DFT results

Q: What does vdW-DF give for Ca$_{2}$ZrFeO$_{6}$ (#225)?
A: The net magnetization is 0.20 μB/atom.

Task: estimate the LDA result for Rb$_{2}$NiBr$_{5}$ (#107).
Answer: net magnetization 0.12 μB/atom

Q: What does PBEsol+SOC give for Fe$_{3}$N$_{2}$ (#139) (uniaxial strain ε = -0.75% along [100]) (remark: not the ground state)?
A: The net magnetization is 0.00 μB/atom.

Q: What does PBEsol+U+D3(BJ) give for NdGeBi (#63)?
A: The net magnetization is 1.02 μB/atom.

Task: estimate the AM05 result for CoGa (#198).
Answer: net magnetization 0.00 μB/atom

Task: estimate the HSE result for Sc2CoIn (P4/mmm) (-1% biaxial strain in the (100) plane).
Answer: net magnetization 0.29 μB/atom

Q: What does GGA-PBEsol give for ZrVO$_{4}$ (#7)?
A: The net magnetization is 0.17 μB/atom.

Q: What does AM05 give for Fe$_{3}$GaAl$_{2}$ (#123) (biaxially strained by -2.4% in the (001) plane)?
A: The net magnetization is 0.35 μB/atom.

Q: What does GGA-PBEsol give for Sc$_{3}$Zr$_{2}$TiCo$_{6}$ (#65) (biaxially strained by -1.2% in the (001) plane)?
A: The net magnetization is 0.23 μB/atom.

Q: What does HSE give for BaRhCoP2 (I-4m2) (on the lattice of BaRhCoAs2)?
A: The net magnetization is 0.23 μB/atom.

Task: estimate the HSE result for FePtNi$_{10}$ (#12) (uniaxial strain ε = -1.6% along [010]).
Answer: net magnetization 1.05 μB/atom

Task: estimate the r²SCAN result for MgAgAs-type ErPdSb.
Answer: net magnetization 0.98 μB/atom

Q: What does r2SCAN+SOC give for Fe$_{3}$Al$_{2}$Si (#164)?
A: The net magnetization is 0.18 μB/atom.

Task: estimate the r2SCAN+rVV10 result for SrMnSn (#129) (at the lattice parameters of BaMnSn).
Answer: net magnetization 0.00 μB/atom

Task: estimate the r2SCAN+rVV10 result for VFeB2 (Amm2) (at 10 GPa).
Answer: net magnetization 0.52 μB/atom

Task: estimate the optB88-vdW result for TaFeIr$_{2}$ (#119) (remark: not the ground state).
Answer: net magnetization 0.60 μB/atom

Q: What does WC give for AgNi$_{2}$Co$_{3}$ (#123)?
A: The net magnetization is 1.09 μB/atom.

Task: estimate the GGA-PBEsol result for Sr$_{2}$FeTaO$_{6}$ (#225) (remark: not the ground state).
Answer: net magnetization 0.48 μB/atom

Task: estimate the LDA result for Ba2MnTeO6 (Fm-3m) (remark: not the ground state).
Answer: net magnetization 0.50 μB/atom

Task: estimate the PBEsol+SOC result for ScCuCoGa (F-43m) (on the lattice of ScIrCoGa).
Answer: net magnetization 0.04 μB/atom

Task: estimate the WC result for AuFe2Zn (P4/mmm).
Answer: net magnetization 1.27 μB/atom

Q: What does r²SCAN give for CoPt$_{3}$O$_{6}$ (#65) (pressurized to 4 GPa) (remark: not the ground state)?
A: The net magnetization is 0.30 μB/atom.

Q: What does GGA-PBEsol give for Fe$_{3}$Si (#225) (uniaxial [001] strain of -2.4%, laterally clamped)?
A: The net magnetization is 1.11 μB/atom.
In experiments on unstrained Fe3Si (Fm-3m), the net moment is 1.2 μB/atom (roughly).

Task: estimate the HISS result for Fe$_{4}$Al$_{3}$Si (#123).
Answer: net magnetization 0.21 μB/atom